According to optB88-vdW, the (001) face of NbAl12 intermetallic (Im-3, No. 204) (3.8 Å slab) (remark: doubtful: it includes the strain energy of another functional's geometry) has a specific surface energy of 1.1 J m-2.
At the r²SCAN level, the (010) surface of In2AlP2Sb (Imm2) (10.7 Å film) shows a theoretical band gap E_g of 0.7 eV.
According to MACE-MPA-0 (machine-learned potential), Mn2PtNi9 intermetallic (P4/mmm, No. 123) has a V/N of 12 Å3/atom.
At the optB86b-vdW level, a (100) thin film of tantalum niobium carbide (Ta4NbC5) (film thickness ~9 Å, {211}-oriented with respect to the parent cubic axes) shows a density of states within about 0.2 eV of the Fermi energy of 0.322 states/eV per atom.
According to GGA-PBEsol, N substituting for O (next to 1 Ir) in KLaIrO4 (I4mm) (25% N) has a lattice parameter a of 3.938 angstrom, a length of lattice vector c of 12.50 angstrom, an average distance from the dopant site to its nearest neighbor of 1.930 angstrom and a relative change in volume per atom of 1.609 %.
According to r²SCAN, RbSrAu10 intermetallic (P6/mmm, No. 191) has a formation energy per atom of -0.3 eV atom⁻¹.
In the lab, WSSe (R3m) shows an optical gap of 1.84 eV (film, 1 layer, photoluminescence band centre). At the r²SCAN level, WSSe (R3m) shows a theoretical band gap E_g of 0.9 eV.
Measurements on LaHg (Pm-3m) find a = 3.84 Å (A2, possibly ordered as B2). According to GGA-PBE, CsCl-type LaHg (Pm-3m) has a lattice parameter a of 3.925 angstrom.
According to PW91, neutral Vac(C) (next to 4 W) in WSiC2 (P3m1, No. 156) (32-atom supercell, referenced to the pure elements) (remark: doubtful: it includes the strain energy of another functional's geometry) has a formation energy of -0.1 eV.
According to PET-MAD-S 1.6 (machine-learned potential), GaAl4As4Sb (R3m) has a Voigt–Reuss–Hill shear modulus of 36.43 GPa and a VRH Young's modulus of 91.57 GPa.
In the lab, Al2Cu (I4/mcm) shows a volume of 14.96 Å³/atom (diffraction). According to GGA-PBEsol, Al2Cu (P-3m1) has a V/N of 14 Å3/atom.
According to r²SCAN, Pb(In) (site 1 of 5) in indium aluminum nitride (In5Al3N8) (P3m1, No. 156) (1 in every 15 substituted) has a theoretical largest energy gap near the Fermi level of 0.255 eV and a theoretical ε(lowest unoccupied) − ε(highest occupied) of 0.000 eV.
According to HSE, a (101) thin film of lithium magnesium nitride (LiMgN) (about 12 Å thick, with copper in place of the outermost lithium) has an ionization potential (IP) of 4.2 eV.
At the GGA-PBEsol level, the (10-10) surface of TaNbC2 (R-3m) (4.5 Å film) shows a specific surface energy of 3.8 J m-2.
According to MACE-MPA-0 (machine-learned potential), Sn5SiGe6 (P3m1, No. 156) has a Voigt–Reuss–Hill shear modulus of 22.93 GPa, a VRH Young's modulus of 60.02 GPa, an elastic stiffness coefficient c11 of 78.64 GPa, an elastic stiffness coefficient c12 of 38.94 GPa, an elastic stiffness coefficient c13 of 32.19 GPa and an elastic stiffness coefficient c33 of 109.5 GPa.
According to GGA-PBEsol, a (10-10) thin film of zirconium nitride (ZrN) (about 8 Å thick, with carbon in place of the outermost nitrogen) has an average nearest-neighbor distance of 2.254 angstrom, a thickness excluding van der Waals radii of 6.936 angstrom and a minimum distance d_min from a substitution site to any atom in the rest of the slab of 2.202 angstrom.
According to GGA-PBEsol, Ir3Pt (P63/mmc) has a lattice parameter a of 5.438 angstrom, a length of lattice vector c of 4.482 angstrom, a ρ of 22.32 g/cm³, an average nearest-neighbor distance of 2.710 angstrom and a shortest interatomic contact of 2.706 angstrom.
At the GGA-PBEsol level, BaHg intermetallic (Pm-3m, No. 221) shows a density of states within about 0.4 eV of the Fermi energy of 0.679 states/eV per atom.
According to r2SCAN+D3(BJ), Bi3SbTe6 (Cm, No. 8) has an avg. interlayer spacing of 10.44 angstrom.
According to r²SCAN, the (001) face of ThPd intermetallic (Pnma, No. 62) (8.7 Å slab) has a vacuum work function of 3.0 eV.
According to rSCAN, the AlBN2(11-20) surface (R3m, No. 160) (7.1 Å slab) has an EA of 2.5 eV.
In experiments on MgGeP2 (sphalerite, F-43m), the band gap is 2.0 eV. At the r2SCAN+D3(BJ) level, MgGeP2 (I-42d, No. 122) shows a theoretical largest energy gap near the Fermi level of 1.732 eV and a theoretical ε(lowest unoccupied) − ε(highest occupied) of 1.732 eV.
At the GFN1-xTB (tight binding) level, neutral C(Si) (next to 1 C) in CSi3 (P3m1, No. 156) (cell size N_atoms = 36) shows a density of states within about 0.4 eV of the Fermi energy of 0.080 states/eV per atom.
At the revPBE level, the (100) face of iridium cobalt nickel silicide (IrCoNiSi6) (I4mm, No. 107) (3.9 Å slab) shows a theoretical band gap E_g of 0.0 eV.